Calculated properties

## CsCl-type LaZn [Pm-3m]
rSCAN results
E_form: -0.32 eV atom⁻¹
experimental value: formation enthalpy -60 kJ/mol, or -0.311 eV per atom (give or take 0.053, at 298 K, by solution calorimetry in tin)

## hexagonal diamond Si, (0001) biaxial strain, ε = -2.25%
r2SCAN results
remark: without LO-TO splitting
highest Γ-point phonon frequency: 535 1/cm
experimental value: unstrained Si (4-layer polytype, P63/mmc): highest zone-centre phonon 516 cm⁻¹ (powder, Raman at room temperature)

## ordered Mg0.25Cd0.5Zn0.25Te [Cm]
GLLB-SC results
m_h* (harmonic average over directions): 0.289 m_e

## rutile-type SiO2
PBE results
a-axis lattice constant: 4.238 Å
length of lattice vector c: 2.691 Å
density: 4.128 g cm⁻³
average nearest-neighbour interatomic distance: 1.774 Å
experimental value: a = 4.18, c = 2.67 Å (stishovite, 298 K), density 4.29 g/cm³ (stishovite (rutile structure), 298 K)

## D022 TaAl3, -2% [110] uniaxial strain
EAM (force field) results
average volume per atom: 16.8 A^3/atom
experimental value: unstrained TaAl3 (I4/mmm): volume 15.75 Å³/atom (293 K, diffraction)

## BaPdNiAs2 [I-4m2]
PBEsol results
E_form: -0.68 eV atom⁻¹

## ordered Sc0.25Al0.25Ga0.5N [R3m], (0001) biaxial strain, ε = +0.8%
PBE results
energy difference ΔE with respect to the unstrained lattice: 1.959 meV per atom
average in-plane normal stress (+ tensile, − compressive): 4.116 GPa

## Rb2AgPO4 [P21/m]
HSE06@PBE results
theoretical smallest valence-to-conduction band gap at the same k-point: 3.995 eV

## NaCu7O4 [C2/m]
r2SCAN results
m_h* (harmonic average over directions): 0.767 m_e

## B2NP [P3m1], +1% [1-100] uniaxial strain
r2SCAN results
theoretical smallest valence-to-conduction band gap at the same k-point: 1.056 eV

## L12 Ni3Ge
PBEsol results
remark: doubtful
near-Fermi-level density of states (DOS, window half-width ≈ 0.2 eV): 0.471 states/eV per atom

## NaBiS2 [R-3m], -0.8% biaxial strain in the (0001) plane
PW91 results
electron effective mass m*: 0.25 m_e